Computed values

DFT (PBEsol) gives orthorhombic ditungsten carbide a density of states within about 0.4 eV of the Fermi energy of 0.471 states/eV per atom.
Stillinger-Weber (force field) predicts that CdHgSe2 (P-4m2) (on the lattice of CdHgS2) has a C44 of 30.72 GPa, a Poisson's ratio from the Hill-averaged bulk and shear moduli of 0.337, a polycrystalline longitudinal sound velocity of 3.701 km s⁻¹, a polycrystalline transverse sound velocity of 1.835 km s⁻¹ and an elastic Debye temperature θD of 209.8 K.
MACE-MPA-0 (machine-learned potential) predicts that HfMg2O6Sn (R3) has an average volume per atom of 11.8 Å3/atom.
rev-vdW-DF2 gives AsClInSc (R3m) a me* of 1.17 m_e.
AM05 predicts that AgPt (P-6m2) (+0.75% uniaxial strain along [0001]) has a density of states within about 0.2 eV of the Fermi energy of 0.387 states/eV per atom, a mean Fermi velocity ⟨vF⟩ of 8.753 10⁵ m/s, an E_strain of 0.595 meV per atom and a σ (uniaxial, tension positive) of 1.719 GPa.
PET-OMat-S (machine-learned potential) predicts that Pb3Se2Te (I4/mmm) has a ΔHf of -0.50 eV atom⁻¹.
revPBE gives ZnPb3 (P63/mmc) a ΔHf of 0.11 eV atom⁻¹.
DFT (PBEsol) predicts that beryllium carbide (Fm-3m) has an a-axis lattice constant of 4.316 Å, a ρ_calc of 2.482 g/cm3, an average nearest-neighbor distance ⟨dNN⟩ of 1.869 Å, a smallest first-neighbour distance of beryllium of 1.869 Å and a longest center-to-vertex distance in the Be coordination polyhedron of 1.869 Å. Measurements on it find a = 4.33 Å (CaF2 type) and a density of 2.437 g/cm³ (CaF2 type, X-ray).
DFT-LDA gives InCuO (Cmme) a density of states within about 0.4 eV of the Fermi energy of 0.162 states/eV per atom.
DFT (PBE) gives Pb3SeSi (P3m1) a ΔHf of 0.03 eV atom⁻¹.
DFT (PBEsol) gives Ga2LaO6Y (R32) (+2% uniaxial strain along [0001], other dimensions held) an E_strain of 3.731 meV per atom and a σ (uniaxial, tension positive) of 5.558 GPa.
PET-OMAD-S (machine-learned potential) gives Cu3Ni (R-3m) an average volume per atom of 11.0 Å3/atom.
TPSS gives Mo2SiGe3 (Pm) (at 10 GPa) a density of states within about 0.4 eV of the Fermi energy of 0.119 states/eV per atom.
HSE06@PBE predicts that GaInN2 (P-4m2) has a computed band-gap energy of 1.46 eV. In the lab, In0.5Ga0.5N (alloy, wurtzite, P63mc) shows a band gap of 1.75 eV (film, 295 K, optical absorption).
DFT (PBEsol) predicts that trizinc diantimonide (P42/nmc) has a density of states within about 0.4 eV of the Fermi energy of 0.145 states/eV per atom.
DFT (PBE) predicts that As5SbSe4Te5 (Cm) (remark: doubtful: the gap is so narrow that the bands may be crossed or inverted) has a computed band-gap energy of 0.05 eV.
PET-OMat-S (machine-learned potential) predicts that Co2Ni4Pd (R-3m) has a Hill shear modulus of 90.34 GPa, a Young's modulus E in the Hill approximation of 231.4 GPa, a C11 of 326.1 GPa, a C12 of 124.7 GPa, a C13 of 87.33 GPa and a C33 of 333.3 GPa.
DFT (PBE) predicts that NiPd (P4/nmm) has a net magnetic moment μ of 0.50 μB per atom.
DFT (PBEsol) predicts that Eu2GaAl3 (R-3m) (remark: doubtful) has a density of states within about 0.2 eV of the Fermi energy of 1.191 states/eV per atom and a spin polarisation of the electronic states near the Fermi level of 64.33 %.
DFT (r2SCAN) gives AgCl2Li (P4/mmm) a computed lowest direct bandgap of 2.880 eV.
DFT (PBEsol) gives titanium dioxide (P42/nmc) (at 16 GPa) a me* of 0.63 m_e. When TiO2 (anatase, I41/amd) at ambient pressure is measured, the electron mass is 1 m_e (approximate).
MACE-MPA-0 (machine-learned potential) gives TiSiC2 (P3m1) a C44 of 51.50 GPa, a Poisson's ratio from the Hill-averaged bulk and shear moduli of 0.317, a polycrystalline longitudinal sound velocity of 8.876 km s⁻¹, a polycrystalline transverse sound velocity of 4.591 km s⁻¹ and an elastic Debye temperature θD of 669.4 K.
GW (G0W0@LDA) gives B2 cesium chloride (at 0.5 GPa) a computed band-gap energy of 7.92 eV. When CsCl (Pm-3m) at ambient pressure is measured, the band gap is 8.0 eV.
DFT-LDA gives TaMoSe4 (P-3m1) a density of states within about 0.4 eV of the Fermi energy of 0.357 states/eV per atom.
HSE06@PBE gives cesium sodium lanthanum chloride (P4/mmm) (at 8 GPa) a computed band-gap energy of 5.26 eV.
DFT (PBEsol) gives Cr3PbP (P-421m) (remark: doubtful) a net magnetic moment μ of 0.19 μB per atom.
DFT-LDA gives O8Si3Zr (C2/m) (remark: doubtful: it includes the strain energy of another functional's geometry) a ΔHf of -3.18 eV atom⁻¹.
DFT-LDA gives zirconium titanate (Pc) (-2.4% biaxial strain in the (010) plane) an a-axis lattice constant of 4.794 Å, a lattice constant b of 5.052 Å, a c of 5.165 Å, a ρ_calc of 5.426 g/cm3, an average nearest-neighbor distance ⟨dNN⟩ of 1.889 Å and a smallest first-neighbour distance of zirconium of 2.037 Å. When unstrained ZrTiO4 (orthorhombic, Pbcn) is measured, the density is 5.15 g/cm³ (theoretical density from unit cell).
DFT (PBEsol) predicts that Al2GaInO6 (R3) (-3% uniaxial strain along [11-20]) has an average volume per atom of 9.6 Å3/atom.
r2SCAN+rVV10 predicts that C2GeSi2 (R3m) has a density of states within about 0.2 eV of the Fermi energy of 0.209 states/eV per atom.
DFT (PBEsol) predicts that GeO8Ti2Zr (I-4m2) (on the lattice of HfZrTi2O8) has an average nearest-neighbor distance ⟨dNN⟩ of 1.853 Å and a mean distance between the germanium site and the 8 closest atoms of 2.213 Å.
DFT (r2SCAN) gives NbRe (Cmmm) (remark: without LO-TO splitting) a top zone-centre optical mode of 241 1/cm.